Formula	Space group	System	Theory	V/N [Å³/atom]	lab value
SnSi7C8	Cm	-	PET-OMat-S+D3(BJ) (machine-learned potential)	11	-
C14 Laves phase Fe2Nb	-	-	MACE-MPA-0 (machine-learned potential)	13	-
MnCd2Ge (manganese cadmium germanide)	P-42m	-	PBE	19	-
Cu3Au-type MnPt3	-	-	PET-OMat-S (machine-learned potential)	15	volume = 14.83 Å³/atom (diffraction)
Sn3GeS2Se6	P-3m1	-1.6% biaxial strain in the (0001) plane	LDA	23	-
Rb2CsScF6 (rubidium cesium scandium fluoride)	I4/m	-	PBEsol	20	-
HgCdSeTe	P3m1	-2% biaxial strain in the (0001) plane	PBE+SOC	32	-
TaVS5	I4mm	at 2 GPa	LDA	29	-